Simulation summary

fluorite-type RaF2, (110) facet, film 4.5 angstroms in thickness; DFT-PBEsol; surface energy γ 0.37 J/m2
BaAlGeF (P4/nmm), (101) surface, 7.7 Å film; PET-OMat-S (machine-learned potential); surface energy γ 0.58 J/m2
ordered Cd0.5Zn0.5O (I-42d), neutral native O interstitial, periodic cell with 32 atoms; DFT-HSE06; calculated widest band gap in the vicinity of the Fermi level 1.641 eV; calculated E_gap (HOMO-LUMO) 1.641 eV
CaMnCl6 (C2); DFT-HSE06; calculated widest band gap in the vicinity of the Fermi level 2.050 eV; calculated E_gap (HOMO-LUMO) 2.050 eV; maximum site-projected spin moment 3.240 Bohr magnetons
La4PSeS2 (I-4m2); DFT (LDA) (remark: doubtful: it includes the strain energy of another functional's geometry); formation energy per atom -2.08 eV atom⁻¹
Ti5Te4 (I4/m), (110) facet, film 7.1 angstroms in thickness; r2SCAN+SOC; E_vac − E_F 3.86 eV
MgNi4As2 (P42/mnm); DFT-r2SCAN; cell length a 7.131 Å; c lattice constant 3.657 Å
MgPbSnS3 (P3m1), Al-on-Sn substitution (site 1 of 2), 1-in-8 replacement; r2SCAN+rVV10+SOC; substitutional energy -1.09 eV
CdHfN2 (P3m1); N12-SX; calculated bandgap energy 2.34 eV
HfZrGe2 (R-3m), neutral Hf vacancy, 52-atom cell; DFT-r2SCAN; mean radial shift ⟨Δr⟩ of the defect's first neighbours (negative if inward) -0.093 Å; largest host-atom relaxation distance 0.094 Å
Pd7In, (100) film, about 8 Å thick; DFT-r2SCAN; E_vac − E_F 4.90 eV
Ga6AsP5 (R3); PET-MAD-S 1.6+D3(BJ) (machine-learned potential); atomic volume 20.3 Å3/atom
Ti3VTe8 (R-3m), isolated sheet, 1L; HSE06+D3(BJ); DOS within ~0.2 eV of E_F 0.172 states/eV per atom
ZnSe (R-3m); AFQMC; cohesive energy 2.745 eV atom⁻¹; vs lab value: ZnSe (zincblende, F-43m): cohesive energy 2.7 eV per atom
La6NbO12 (R-3), (10-11) facet, film 13.2 angstroms in thickness; DFT-PBEsol; surface energy γ 0.96 J/m2
ordered Si0.5Sn0.5 (Pmna); SevenNet-l3i5 (machine-learned potential); formation energy per atom 0.12 eV atom⁻¹
SrCaAg (P-1); PET-OMat-S (machine-learned potential); atomic volume 35.6 Å3/atom
TaNb2C2 (R-3m), (11-20) facet, film 4.7 angstroms in thickness; rev-vdW-DF2 (remark: doubtful: it includes the strain energy of another functional's geometry); surface energy γ 3.42 J/m2
TeAsCl (P3m1), isolated sheet, 2 monolayers; r2SCAN+D3(BJ) (remark: doubtful); electron affinity (EA) 3.51 eV
Si11Ge (C2); DFT-r2SCAN; formation energy per atom 0.21 eV atom⁻¹
ScCo6Ge4Si2 (P6/mmm), (10-11) facet, film 11.2 angstroms in thickness; DFT-PBEsol; DOS within ~0.2 eV of E_F 0.677 states/eV per atom
Mn2PdAu3 (Cmmm), neutral Au-on-Pd antisite, 36-atom cell, from the pure elements; DFT-PBEsol; formation enthalpy 0.52 eV
orthorhombic Ta3N5; DFT-PBEsol; atomic volume 12.7 Å3/atom; vs lab value: volume 12.73 Å³/atom (diffraction)
Hf2ZrVS8 (P2/m), P-on-S substitution (next to 2 Hf and 1 V), 1-in-16 replacement; PET-OMat-S (machine-learned potential) (remark: doubtful: it includes the strain energy of another functional's geometry); substitutional energy 1.64 eV
Sc2IrO6 (P42/mnm); HSEsol+SOC; DOS within ~0.4 eV of E_F 0.288 states/eV per atom
Si4C3Ge (Pmn21), neutral vacant Ge site, periodic cell with 32 atoms; DFT-r2SCAN; DOS within ~0.4 eV of E_F 0.106 states/eV per atom
CuPt-ordered InP0.5As0.5 (R3m), (11-20) facet, film 8.5 angstroms in thickness; DFT-PBEsol; IP 5.07 eV
Hf2NiSi2 (P4/mbm), (100) surface, 9.2 Å film; mBEEF; E_vac − E_F 3.76 eV
Ba4Ga2O (P21/m), neutral vacant Ga site (7-fold site), periodic cell with 28 atoms; DFT-r2SCAN; DOS within ~0.4 eV of E_F 0.742 states/eV per atom
Ta2WMoS8 (P3m1), neutral Mo-on-Ta antisite (site 1 of 2), 48-atom cell, from the pure elements; r2SCAN+SOC (remark: doubtful: it includes the strain energy of another functional's geometry); formation enthalpy 0.50 eV
RuCoAl (Cmcm), (001) facet, film 4.2 angstroms in thickness; DFT-PBEsol; net magnetic moment μ 0.75 μB/atom
NaLiTe (P4/nmm), (100) facet, film 11.2 angstroms in thickness; DFT-HSE06; surface energy γ 0.40 J/m2